DSH gives chalcopyrite MgSiP2 (+1.5% shear deformation between [100] and [001]) a calculated E_g (direct) of 2.188 eV. In the lab, unstrained MgSiP2 (chalcopyrite, I-42d) shows a band gap of 2.34 eV (UV-vis-NIR transmittance).
HSE12s gives ZnCu2 (space group Fd-3m) a calculated bandgap of 0.00 eV.
r2SCAN gives Lu2BiAsO8 (space group C2) (+2.4% biaxial strain in the (001) plane, other dimensions held) a min. optical phonon freq. at Γ (imag. as negative) of 59.98 1/cm, a ⟨ε_∞⟩ of 4.660 and a n_∞ (orientational average) of 2.159.
r2SCAN+SOC predicts that Sr3GeN3 (space group R-3, rhombohedral) has a volume per atom of 18.9 Å3/atom.